Computed values

| Formula | Symmetry | Theory | Result | lab value |
|---|---|---|---|---|
| YZnAsO | R-3m | HSE06 hybrid DFT | computed minimum direct band gap 1.55 eV; bandgap calculated with spin–orbit coupling (SOC) 1.37 eV | YZnAsO (P4/nmm): band gap 1.9 eV (optical) |
| MgSi20As24 | C2/m | HSE06 hybrid DFT | computed minimum direct band gap 1.16 eV | - |